Calculated properties

r2SCAN gives WMo₂N₃ (space group #38) a formation energy of -0.51 eV per atom.
r2SCAN gives Mg₂AsN₃ (001) (space group #36) (remark: may be polar) a specific surface energy of 1.79 J m-2.
r²SCAN+rVV10 gives Mo₃S₇ (space group #2) a V/N of 19.1 Å³ per atom.
r²SCAN+U predicts that SrFeSi2O6 (space group P-1) has a formation energy of -2.89 eV per atom.
r2SCAN gives ZnSiO2 (space group P1) a V/N of 15.1 Å³ per atom.
r2SCAN gives AlPO₄ (space group #131) a V/N of 17.5 Å³ per atom. Experimentally, AlPO4 (P3121) has a volume of 12.86 Å³/atom (diffraction).
r2SCAN predicts that corundum-type Rh₂O₃ (011̄2) has a valence band maximum below the vacuum level of 5.02 eV.
r²SCAN with the coupling to phonons gives Pa₂AlC₂ (space group #139) an electronic specific heat coefficient γ calculated with r2SCAN of 10.97 mJ/(mol K²).
r²SCAN+rVV10 predicts that Mg₂VSe₄F (space group #6) has a ρ_calc of 4.61 g/cm^3, a formation energy with respect to competing phases of 118 meV/atom, an atomisation energy per atom of 4.02 eV per atom and a total DOS at the Fermi energy of 0.18 per eV per atom.
r2SCAN predicts that MnSc₂S₄ (space group #74) has a calculated direct band gap of 1.18 eV.
HSE06 with spin-orbit coupling gives CuInSnGeAs₄ (space group #82) a HSE06 band gap reduction due to spin-orbit coupling of 0.00 eV.
r²SCAN+U gives double perovskite La₂FeCrO₆ (space group #14) a rigidity modulus of 89 GPa and a Young's modulus of 230 GPa.
r2SCAN predicts that TbInZrS₅ (space group #62) has a V/N of 22.3 Å³ per atom.
r2SCAN predicts that Ti₆CuGa (space group #210) has a calculated energy band gap of 0.00 eV.
r2SCAN gives Ba₂V₂Se₅ (space group #139) a V/N of 34.0 Å³ per atom.
r2SCAN predicts that CsMn8GaGeSe4 (space group P4/mmm) has a compression modulus of 22 GPa.
r²SCAN+rVV10 gives GdIBr (space group #160) a V/N of 33.1 Å³ per atom.
r²SCAN+U+rVV10 gives FeWCl₅ (space group #40) a magnetization M of 0.00 μ_B/atom.
r²SCAN+rVV10 predicts that 3C-SiC has a ρ_calc of 3.23 g/cm^3 and an atomisation energy per atom of 6.59 eV per atom. In experiments on it, the density is 3.217 g/cm³ (β, zincblende, x-ray) and the cohesive energy is 6.15 eV per atom (zincblende).
r2SCAN gives Li₃Co₂As₂Cl (space group #139) (nonmagnetic calculation) a compression modulus of 53 GPa.
r2SCAN gives CoB (space group #63) (nonmagnetic calculation) a formation energy of -0.27 eV per atom.
r²SCAN+DMFT at 600 K with a fixed double counting, paramagnetic gives Ti₃Fe₂Rh₃Sn₃ (space group #44) (double counting: fixed, bands: r2scan, kelvin: 600) a charge gap of the paramagnetic DMFT solution of 0.0 eV, a maximum persistent local magnetic moment along one axis in the paramagnetic state (DMFT) of 0.84 Bohr magnetons and a largest unscreened (instantaneous) local moment along one axis within DMFT of 1.83 Bohr magnetons.
r2SCAN gives Fe₄Ni₂Pt (space group #141) a calculated energy band gap of 0.00 eV.
r²SCAN+DMFT at 600 K with a fixed double counting, paramagnetic gives Sc2Fe2CoRu (space group C2/m) (double counting: fixed, bands: r2scan, kelvin: 600) a charge gap of the paramagnetic DMFT solution of 0.0 eV, a maximum persistent local magnetic moment along one axis in the paramagnetic state (DMFT) of 1.10 Bohr magnetons and a largest unscreened (instantaneous) local moment along one axis within DMFT of 2.07 Bohr magnetons.